First-principles data

With HSEsol, we obtain for calcium aluminum sulfide (CaAl2S4) (space group I422) (ε_[100] = -0.8%, uniaxial) a mean electron mass of 0.45 m_e.
With GGA-PBEsol, we obtain for strontium aluminum oxide (Sr3Al2O6) (space group I4/mmm) (biaxial ε_∥ = -1.2%, (100) plane) a mean electron mass of 0.57 m_e.
Calculations on the Cu-Ag compound CuAg5 (space group Cmmm) with r²SCAN yield a density of states within about 0.2 eV of the Fermi level of 0.281 states/eV per atom.
With r2SCAN+rVV10, we obtain for C6H16Cu2N2O12 (space group P-1) (external pressure of 1.5 GPa) a volume of 8 Å³/atom. In the lab, C6H16Cu2N2O12 (P-1) at ambient pressure shows a volume of 9.22 Å³/atom (293 K, diffraction).
Calculations on the Co-Cu-Al compound CoCu3Al3 (space group R3m) with GGA-PBEsol yield a volume of 13 Å³/atom.
Calculations on the Ni-Pd compound Ni4Pd3 (space group I4/mmm) with PET-OMat-S (machine-learned potential) yield a lowest optical phonon at the zone centre (negative if imaginary) of 79.85 cm⁻¹.
With MACE-MPA-0 (machine-learned potential), we obtain for the Ni-Li compound Ni8Li (space group I4/mmm) a bulk modulus of 165 GPa.
Calculations on Ir3NiSi2 (space group I-42d) with r2SCAN-L yield a density of states within about 0.4 eV of the Fermi level of 0.595 states/eV per atom.
With vdW-DF-C09, we obtain for Ge3SeTe2 (space group P3m1) (remark: doubtful) a hole mass (harmonic mean over directions) of 0.097 m_e.
Calculations on MnPt7 (space group I4/mmm) (+2.25% uniaxial strain along [001]) with PBEsol+DMFT yield a largest lasting moment of a d shell in the paramagnet of 4.166 μB and a largest instantaneous moment of a d shell of 4.245 μB.
Calculations on ZrTi3Se12 (space group Cm) (-1% uniaxial strain along [100]) with r2SCAN+D3(BJ) yield a theoretical band gap of 0.3 eV.
With GGA-PBEsol, we obtain for Zr6SiAs2 (space group P-62m) a lowest optical phonon at the zone centre (negative if imaginary) of 102.8 cm⁻¹.
With HSE, we obtain for Cs4K2SbP (space group P-6m2) (ε_[0001] = -1%, uniaxial) a lattice constant a of 6.089 Å, a lattice constant c of 11.64 Å, a density of 3.389 g/cm³, a mean distance to the nearest neighbour of 3.638 Å, a shortest distance from Cs to its first shell of neighbours of 3.725 Å and a longest distance from Cs to its first shell of neighbours of 4.057 Å.
With MS2, we obtain for NiAs-type NbS (space group P63/mmc) a density of states within about 0.2 eV of the Fermi level of 0.672 states/eV per atom and a mean Fermi velocity of 5.416 10⁵ m/s.
With mTASK, we obtain for MgMnCl6 (space group P312) a largest spin moment on one atom of 3.447 μB.
With r²SCAN, we obtain for Al4ZrGeO10 (space group Amm2) a lattice constant a of 9.906 Å, a lattice constant b of 3.588 Å, a lattice constant c of 9.447 Å, a density of 4.270 g/cm³ and a mean distance to the nearest neighbour of 1.853 Å.
With PET-OMat-S (machine-learned potential), we obtain for CaZnBiSb (space group I4/mmm) a lowest optical phonon at the zone centre (negative if imaginary) of 15.28 cm⁻¹.
Calculations on Mg2Zn3SSe4 (space group R3m) (+3% biaxial strain in the (10-10) plane) with GGA-PBEsol yield a hole mass (harmonic mean over directions) of 0.327 m_e, an energy relative to the unstrained cell of 12.15 meV/atom and a mean in-plane stress, positive in tension of 2.808 GPa.
Calculations on PdIn2 (space group I4/mcm) with BLYP yield a volume of 23 Å³/atom.
With GGA-PBEsol, we obtain for In6As5Sb (space group P3m1) (remark: without LO-TO splitting) a top optical phonon of 220 cm-1.
Calculations on lanthanum silver sulfide (La4AgS7) (space group C2/m) (biaxial ε_∥ = +2.4%, (010) plane) with r²SCAN yield a longest distance from La to its first shell of neighbours of 3.661 Å and a strain normal to the (010) plane of -1.861 %.
With MS0, we obtain for copper iron sulfide (CuFeS2) (space group P-4m2) (remark: doubtful) a density of states within about 0.2 eV of the Fermi level of 0.649 states/eV per atom and a mean Fermi velocity of 3.062 10⁵ m/s.
With MS1, we obtain for Ge4SiC5 (space group R3m) a density of states within about 0.2 eV of the Fermi level of 0.147 states/eV per atom.
With SevenNet-l3i5 (machine-learned potential), we obtain for Hf2N2Se (space group P63/mmc) a bulk modulus of 152 GPa.
Calculations on 3R-AgInO2 with PET-OMAD-S+D3(BJ) (machine-learned potential) yield a volume of 14 Å³/atom. As measured, AgInO2 (R-3m) has a volume of 14.63 Å³/atom (diffraction).
Calculations on the Hf-Pt-Cu-In compound HfPtCuIn (space group F-43m) with SevenNet-0 (machine-learned potential) (remark: without LO-TO splitting) yield a top optical phonon of 138 cm-1.
Calculations on the Hg-Cu compound Hg7Cu (space group Cmmm) with PET-MAD-S 1.6 (machine-learned potential) yield a volume of 23 Å³/atom.
With r²SCAN, we obtain for indium aluminum phosphide (In3Al2P5) (space group R3m) (biaxial ε_∥ = -3%, (11-20) plane) a volume of 23 Å³/atom.
With HSE, we obtain for MgAlInHfO6 (space group R3) a theoretical smallest direct gap of 5.449 eV.
Calculations on cadmium tin zinc telluride (CdSnZn2Te4) (space group I-4) (biaxial ε_∥ = -0.75%, (001) plane) with r²SCAN yield a theoretical smallest direct gap of 1.472 eV.
With PET-MAD-S 1.6 (machine-learned potential), we obtain for Sc2Au4Cd3 (space group P-3m1) a shear modulus (Hill average) of 16.09 GPa, a Young's modulus (Hill average) of 45.37 GPa, an elastic constant C11 of 136.1 GPa, an elastic constant C12 of 72.64 GPa, an elastic constant C13 of 55.01 GPa and an elastic constant C33 of 121.9 GPa.
Calculations on moganite (SiO2) (space group C2/c) with non-SCC DFTB (tight binding) yield a volume of 13 Å³/atom. As measured, it has a volume of 12.67 Å³/atom (298 K, diffraction).